Calculated properties

PBE+D3(BJ) predicts that antimonyl bromide in Pnma, #62 has a computed lowest direct bandgap of 2.418 eV.
Measurements on unstrained AlP (zincblende, F-43m) find a smallest direct gap of 3.63 eV (4 K, optical). GW (G0W0@PBE) predicts that zinc blende aluminum monophosphide ((111) biaxial strain, ε∥ = +3%, ε⊥ = 0) has a computed lowest direct bandgap of 3.405 eV.
Experimentally, unstrained ZrO2 (monoclinic, P21/c) has a smallest direct gap of 5.3 eV (electron energy loss spectroscopy). PBEsol gives zirconium(IV) oxide in I4_1/amd, #141 (lattice fixed to that of TiO2) a computed lowest direct bandgap of 3.903 eV.
HSE06 predicts that NaAu2N in P4/mmm, #123 has a computed lowest direct bandgap of 0.183 eV.
PBE predicts that rutile iron difluoride has a computed lowest direct bandgap of 0.419 eV.
Measurements on CdF2 (Fm-3m) find a smallest direct gap of 8.7 eV. GW (G0W0@PBE) predicts that cadmium difluoride in P4_2/mnm, #136 has a computed lowest direct bandgap of 5.527 eV.
HSE06@PBE gives Zn2SO in Cm, #8 (+1.5% [001]/[100] shear strain) a computed lowest direct bandgap of 2.660 eV.
r2SCAN predicts that SrC2N2S2 in C2/c (-3% biaxial strain in the (001) plane) has a computed lowest direct bandgap of 4.242 eV.
HSE06@PBE gives trigonal potassium germanium fluoride (under uniaxial strain of +1% in the [0001] direction) a computed lowest direct bandgap of 8.469 eV.
PBE0 gives Cd3SeTe2 in Imm2 a computed lowest direct bandgap of 2.124 eV.
In the lab, unstrained GaP (zincblende, F-43m) shows a smallest direct gap of 2.78 eV (300 K). B3LYP predicts that gallium monophosphide (lattice fixed to that of InP) has a computed lowest direct bandgap of 0.693 eV.
Experiment gives CaMnO3 (Pnma) an optical gap of 1.55 eV (at room temperature, from the onset of optical conductivity). r2SCAN predicts that calcium manganese oxide in Pnma, #62 (AFM, alternating (010) planes) (remark: doubtful) has a computed lowest direct bandgap of 1.097 eV.